Computed values

compound; space group; theory; remark; magnetization M [μB/atom]; experiment
Cs5Co2O7 (cesium cobalt oxide); P21, No. 4; r²SCAN+U; the magnetic order is undecided; 0.00; -
CoIrP (cobalt iridium phosphide); Pnma, No. 62; r2SCAN; the magnetic order is undecided; 0.43; -
EuCd2P2 (europium cadmium phosphide); P-3m1, No. 164; r2SCAN; -; 1.40; saturation moment per atom = 1.38 μB (trigonal CaAl2Si2-type, 1.8 K, magnetometry)
Mn2O(SO4); I41/amd, No. 141; r2SCAN; -; 0.00; -
Li2FeF4 (lithium iron fluoride); P21/c, No. 14; r²SCAN+U; -; 0.00; -
LiBaVO4 (lithium barium vanadium oxide); P63, No. 173; PBE; -; 0.00; -
RbVBr3 (rubidium vanadium bromide); P63/mmc, No. 194; r²SCAN+rVV10; -; 0.00; -
half-Heusler TiCoSb; F-43m, No. 216; PBE; -; 0.00; -
SrCa2Ge2O7; I4/mmm, No. 139; r²SCANh; -; 0.00; -
BaPd2Sb2 (barium palladium antimonide); I4/mmm, No. 139; r²SCAN+rVV10; -; 0.00; -
TlSbO2; C2/c, No. 15; vdW-DF-cx; -; 0.00; -
Sn3Br2Cl4; Amm2, No. 38; optB86b-vdW; -; 0.00; -
Sr2LaOsO6; P21/c; r2SCAN; -; 0.00; -
GdBi intermetallic; Fm-3m, No. 225; r2SCAN; -; 0.00; -
NaMo2F6; Cmme; r²SCAN+U; -; 0.03; -
UPS; P4/nmm, No. 129; r²SCAN+rVV10; the magnetic order is undecided; 0.85; saturation moment per atom = 0.3467 μB (5 K, spontaneous moment from easy-axis magnetisation)